Task: estimate the r2SCAN meta-GGA result for NaVWO6 (space group P3).
Answer: computed band gap 3.3 eV

Task: estimate the HSE06 hybrid DFT result for SiB4CO6 (space group F-43m).
Answer: computed band gap 5.6 eV

Task: estimate the r²SCAN+U result for CdFeOCl3 (space group P2/m).
Answer: computed band gap 2.7 eV

Task: estimate the r2SCAN meta-GGA result for Fe4O5 (space group Cmcm).
Answer: computed band gap 0.0 eV

Task: estimate the r2SCAN meta-GGA result for Ta4NiBe (space group I422).
Answer: computed band gap 0.0 eV

Task: estimate the r2SCAN meta-GGA result for Th6Mn23 (space group Fm-3m).
Answer: computed band gap 0.0 eV

Q: What does r2SCAN meta-GGA give for CeYNi4 (space group F-43m)?
A: The computed band gap is 0.0 eV.

Q: What does HSE06 hybrid DFT give for Ra3Ba2Zr3O11 (space group P4mm)?
A: The computed band gap is 4.6 eV.

Q: What does an optimally tuned hybrid with spin-orbit coupling give for Au3NbTe4 (space group P-43m)?
A: The computed band gap is 1.5 eV.

Task: estimate the HSE06 hybrid DFT result for Zn3HfTaN5 (space group P21).
Answer: computed band gap 3.6 eV

Task: estimate the HSE06 hybrid DFT result for Cu2MgSiS4 (space group Pmn21).
Answer: computed band gap 3.1 eV
Measurements on it find a band gap of 3.2 eV (powder, UV/Vis/NIR diffuse reflectance).

Q: What does GW (G0W0@r²SCAN) give for zinc blende AlP (space group F-43m) (start: r²SCAN)?
A: The computed band gap is 2.7 eV.
Experimentally, AlP (F-43m) has a band gap of 2.43 eV.

Task: estimate the HSE06 hybrid DFT result for AgAl5S8 (space group F-43m).
Answer: computed band gap 2.4 eV

Q: What does DFT (PBE) give for hexagonal Ge2Sb2Te5 (space group P-3m1)?
A: The computed band gap is 0.0 eV.
As measured, it has an optical gap of 0.5 eV (hexagonal).

Q: What does HSE06 hybrid DFT give for Sr3Al2As3P (space group C2)?
A: The computed band gap is 1.9 eV.

Task: estimate the r2SCAN meta-GGA result for Sr2Ca2Mn3O9 (space group Imm2).
Answer: computed band gap 1.2 eV